DFT results

| Formula | Symmetry | Case | Theory | Remark | Result | experimental value |
|---|---|---|---|---|---|---|
| Rb2Li2ZrTe4 | C222 | - | r²SCAN | - | heat of formation -1.2 eV per atom | - |
| Ti3RuCu4 | P4/mmm | - | r²SCAN+D3(BJ)-ATM | - | calculated band-gap energy 0.0 eV | - |
| ScAgAl | Amm2 | - | DFT-LDA | - | N(E) within ~0.4 eV of E_F 0.707 states/eV per atom | - |
| Ta4Cu3 | P6/mmm | - | OFR2 | - | N(E) within ~0.4 eV of E_F 0.808 states/eV per atom | - |
| SrMgAg | P4/nmm | - | GGA-PBEsol | - | lowest Γ-point phonon frequency excluding acoustic modes (imaginary reported as negative) 70.23 cm⁻¹; 300 K lattice-scattering resistivity in the basal plane 10.76 uOhm cm; e-ph resistivity at 300 K (I ∥ c) 27.24 uOhm cm; EPC constant λ 0.293; 300 K electron mean free path 11.79 nm | - |
| stannite Cu2CdSnSe4 | I-42m | - | PET-MAD-S 1.6 (machine-learned potential) | - | mean atomic volume 25 Å3/atom | volume 24.26 Å³/atom (diffraction) |
| Sc4IrAg3 | P4/mmm | - | r²SCAN | - | N(E) within ~0.2 eV of E_F 0.728 states/eV per atom | - |
| HgGa4P4Se | R3m | on the lattice of HgGa4As4Se | GW (G0W0 from r²SCAN) | doubtful: the k-mesh, or the interpolation on it, may be too coarse | calculated lowest direct band-gap energy E_dir 1.023 eV | - |
| Ba2ScAuO4 | P4/mmm | using the Ba2ScAgO4 cell parameters | r²SCAN | - | calculated lowest direct band-gap energy E_dir 2.339 eV | - |
| BaPd5 | P6/mmm | - | GGA-PBEsol | - | N(E) within ~0.2 eV of E_F 0.937 states/eV per atom; isotropic shear modulus μ (Hill approximation) 49.36 GPa; VRH-averaged elastic modulus E 130.5 GPa; second-order elastic constant C11 165.9 GPa; second-order elastic constant C12 86.46 GPa; second-order elastic constant C13 96.77 GPa | - |
| V2PtC | R3m | - | r²SCAN | without LO-TO splitting | highest optical phonon frequency at Γ 718 cm⁻¹ | - |
| Sn3TeSe5 | R3 | +1.5% (0001) biaxial strain, out-of-plane dimension fixed | r²SCAN+rVV10 | - | mean NN distance 2.749 angstrom; distance from tin to the closest atom in its first coordination shell 2.727 angstrom; maximum first-shell Sn–neighbour separation r_max 2.920 angstrom | - |
| Nb2PtPd | P4/mmm | - | PET-OMat-S (machine-learned potential) | - | isotropic shear modulus μ (Hill approximation) 97.86 GPa; VRH-averaged elastic modulus E 253.0 GPa; second-order elastic constant C11 270.0 GPa; second-order elastic constant C12 194.5 GPa; second-order elastic constant C13 135.8 GPa; second-order elastic constant C33 360.1 GPa | - |
| YTiSb | P4/nmm | - | r²SCAN | - | mass per unit volume 6.143 g cm⁻³; mean NN distance 2.941 angstrom; a-axis length 4.195 angstrom; cell length c 7.942 angstrom; average nearest-neighbor distance at the 8-coordinate Ti site 2.921 angstrom | - |
| CoPtH6 | R-3 | - | HSE | - | incompressibility 49 GPa | - |
| Ti2CGe MAX phase | P63/mmc | +1.5% biaxial strain in the (10-10) plane | GGA-PBEsol | - | intrinsic resistivity at 300 K 17 uOhm cm | unstrained Ti2CGe (211 MAX phase, P63/mmc): resistivity 30 μΩ cm (300 K) |